Calculations on a sheet of InGaSSe (R3m) (1 layer) with PBE+D3(BJ) yield an EA of 4.47 eV. With HSE06+D3(BJ), we obtain for a (110)-oriented film of AlAs (approx. thickness 10 Å, P instead of the outermost As) an EA of 4.42 eV. Calculations on an ultrathin sheet of 1T-PtSe2 (P-3m1) (2-layer) with LDA yield an EA of 4.85 eV. With PBEsol, we obtain for a (100)-oriented LaSi2TaO8 surface (I-4m2) (3.4 Å thick film) an EA of 4.96 eV. Calculations on a (11-20)-oriented O3-NaCoO2 surface (R-3m) (5.8 Å thick film) with PBE+U yield an EA of 2.66 eV. In the lab, CaTe (Fm-3m) shows an electron affinity of 3.53 eV (temperature dependence of conductivity and thermionic emission). Calculations on a (110)-oriented NaCl-type CaTe surface (11.1 Å thick film) with LDA yield an EA of 3.23 eV. With PBEsol, we obtain for an ultrathin sheet of PbCl2 an EA of 4.50 eV. With HSE06, we obtain for an ultrathin sheet of ε-GaTe (3-layer) an EA of 3.82 eV. With HSE06, we obtain for a sheet of AsI3 an EA of 3.72 eV. With PBEsol, we obtain for the (110) surface of diamond (C) (film thickness: 3.8 Å, termination: H) an EA of 1.08 eV. Calculations on the (11-20) surface of Cs6O2ICl (P-6m2) (16.2 Å film) with LDA yield an EA of 1.41 eV. Calculations on an ultrathin sheet of ordered W0.5Mo0.5SSe (Cm) (1-layer) with PBE yield an EA of 3.88 eV. With rev-vdW-DF2, we obtain for an ultrathin sheet of ordered PbS0.25Se0.5Te0.25 (Cm) (2-layer) (remark: doubtful) an EA of 3.70 eV. Calculations on an ultrathin sheet of BAs with PBEsol yield an EA of 4.21 eV. Calculations on the (100) surface of GaAl2As3 (I-4m2) (4.1 Å film) with revPBE yield an EA of 3.38 eV. With HSE06@PBE, we obtain for a (110)-oriented K2Se3 surface (Cmc2_1) (12.0 Å thick film) an EA of 3.06 eV. With PBEsol, we obtain for an ultrathin sheet of GeTiO3 an EA of 3.95 eV. With r2SCAN, we obtain for an ultrathin sheet of ordered GeSb2Se1.5Te2.5 (Cm) (2-layer) (remark: doubtful) an EA of 5.82 eV. With r2SCAN+rVV10, we obtain for a (11-20)-oriented ordered Sn0.25Ge0.75 surface (R3m) (film thickness: 6.3 Å, termination: H) an EA of 3.48 eV. Calculations on a (001)-oriented pseudobrookite MgTi2O5 surface (10.1 Å thick film) with PBE yield an EA of 3.90 eV. With PBE+D3, we obtain for a (0001)-oriented InGaO3 surface (R-3) (18.8 Å thick film) an EA of 4.60 eV. With WC, we obtain for a (11-20)-oriented film of CsBiF6 (approx. thickness 8 Å, Br instead of the outermost F) an EA of 6.05 eV. Calculations on a (101)-oriented tetragonal TlSe surface (10.8 Å thick film) with PW91 yield an EA of 4.20 eV. With PBEsol, we obtain for a (100)-oriented ordered Ba0.5Sr0.5ZrO3 surface (I-42m) (11.6 Å thick film) an EA of 2.36 eV. Calculations on a (11-20)-oriented GaAlNAs surface (R3m) (3.6 Å thick film) with r2SCAN yield an EA of 3.34 eV. Calculations on a sheet of InGaSe2 (P63mc) (1 layer) with HSE06@PBE (remark: doubtful) yield an EA of 4.18 eV. Calculations on a (010)-oriented YScN2 surface (C2/m) (6.6 Å thick film) with LDA yield an EA of 2.14 eV. Calculations on an ultrathin sheet of SnPtS2Se2 (Pm) (3-layer) with HSE06 (remark: doubtful) yield an EA of 5.36 eV. Calculations on the (0001) surface of geikielite (MgTiO3) (R-3) (9.2 Å film) with PBEsol yield an EA of 2.31 eV. Calculations on a sheet of Sb2STe2 (C2/m) (1 layer) with PBE+D3(BJ) yield an EA of 4.23 eV. Experiment gives the (110) surface of ZnS (F-43m) an electron affinity of 3.8 eV ((110) face, photoemission ionisation energy minus band gap). With PBEsol, we obtain for a (110)-oriented zincblende ZnS surface (5.7 Å thick film) an EA of 3.70 eV. With PBE, we obtain for an ultrathin sheet of Pt3SeS5 (remark: doubtful) an EA of 4.68 eV.